Calculated properties

At the HSE level, IrCsTe$_{2}$ (P6$_{3}$/mmc, No. 194) shows an E$_{form}$ of -0.67 eV/atom.
At the HSE level, Al$_{7}$Rh (P4/mmm, No. 123) shows an E$_{form}$ of -0.32 eV/atom.
At the HSE level, Ru$_{10}$TiTa (Imm2, No. 44) shows an E$_{form}$ of -0.13 eV/atom.
According to PET-OMat-S (machine-learned potential), Al$_{3}$Co (P6$_{3}$/mmc, No. 194) has an E$_{form}$ of -0.40 eV/atom. Measurements on Al3Co (phase not stated) find a formation enthalpy of -36.4 kcal/mol, or -0.395 eV/atom (298 K).
According to SCAN+rVV10, ordered ScSe$_{0.5}$S$_{0.5}$ (R3m, No. 160) has an E$_{form}$ of -1.92 eV/atom.
At the GGA-PBEsol level, PbLiBr$_{3}$ (P2$_{1}$/m, No. 11) shows an E$_{form}$ of -1.27 eV/atom.
According to SCAN+rVV10, Al$_{3}$InP$_{3}$As (P3m1, No. 156) has an E$_{form}$ of -0.57 eV/atom.
According to BEEF-vdW, BeMgZn2Te4 (P-42m) has an E$_{form}$ of -0.51 eV/atom.
According to r²SCAN, ordered Mg$_{0.75}$Hg$_{0.25}$Se (R$\bar{3}$m, No. 166) has an E$_{form}$ of -1.08 eV/atom.
At the LDA level, Ca2Ag2SeTeF2 (P4mm) shows an E$_{form}$ of -2.03 eV/atom.
According to HSE, Ru$_{2}$LaZnGe$_{2}$ (P4mm, No. 99) has an E$_{form}$ of -0.57 eV/atom.
At the rSCAN level, chalcopyrite lithium selenogallate shows an E$_{form}$ of -1.06 eV/atom.
According to r²SCAN, Co4ZrTaSi4 (Cmmm) has an E$_{form}$ of -0.59 eV/atom.
According to GGA-PBEsol, CoPt (Pmma) has an E$_{form}$ of -0.07 eV/atom. In experiments on CoPt (P4/mmm), the formation enthalpy is -25 kJ/mol (thermochemical compilation).
According to rev-vdW-DF2, SnZnAg (F$\bar{4}$3m, No. 216) has an E$_{form}$ of 0.07 eV/atom.
According to PBEsol+D3(BJ), AgSr$_{2}$As (R$\bar{3}$m, No. 166) has an E$_{form}$ of -0.59 eV/atom.
According to HSE, Al$_{2}$MnV (F$\bar{4}$3m, No. 216) has an E$_{form}$ of 0.14 eV/atom.
At the PET-OMat-S (machine-learned potential) level, ordered Al$_{0.5}$In$_{0.5}$Te (I222, No. 23) shows an E$_{form}$ of -0.22 eV/atom.
According to GGA-PBEsol, AgLa$_{2}$C (R$\bar{3}$m, No. 166) has an E$_{form}$ of -0.07 eV/atom.
At the vdW-DF-C09 level, LuScAu2O6 (P2/m) (remark: doubtful: it includes the strain energy of another functional's geometry) shows an E$_{form}$ of -1.92 eV/atom.
According to PET-OMat-S (machine-learned potential), Bi$_{2}$Zn$_{3}$Sr$_{3}$Na$_{3}$As (Imm2, No. 44) has an E$_{form}$ of -0.45 eV/atom.
At the LDA level, Cu$_{2}$AgZn$_{3}$ (P4/mmm, No. 123) (remark: doubtful: it includes the strain energy of another functional's geometry) shows an E$_{form}$ of -0.08 eV/atom.
At the GGA-PBEsol level, Ca$_{3}$BeO$_{4}$ (I$\bar{4}$2m, No. 121) shows an E$_{form}$ of -2.69 eV/atom.
At the AM05 level, SnBe$_{2}$GeSb$_{2}$As$_{2}$ (C2, No. 5) (remark: doubtful: it includes the strain energy of another functional's geometry) shows an E$_{form}$ of 0.00 eV/atom.